HgSbNI2 [Amm2] by LDA → atomic volume 30 Å³/atom
Bi3SbTe6, two-dimensional crystal, biaxial strain ε∥ = +1.6% by LDA → VBM depth below vacuum 5.6 eV
Sc7InN8 [C2/m] by LDA (remark: doubtful: it includes the strain energy of another functional's geometry) → heat of formation -2.1 eV atom⁻¹
hexagonal close-packed Al by vdW-DF → atomic volume 17 Å³/atom [measured: Al (Fm-3m): volume = 16.60 Å³/atom (diffraction)]